Computed values

When aluminium antimonide is calculated with DFT (PBEsol), the average volume per atom is 29.2 Å^3/atom. As measured, it has a volume of 28.86 Å³/atom (diffraction).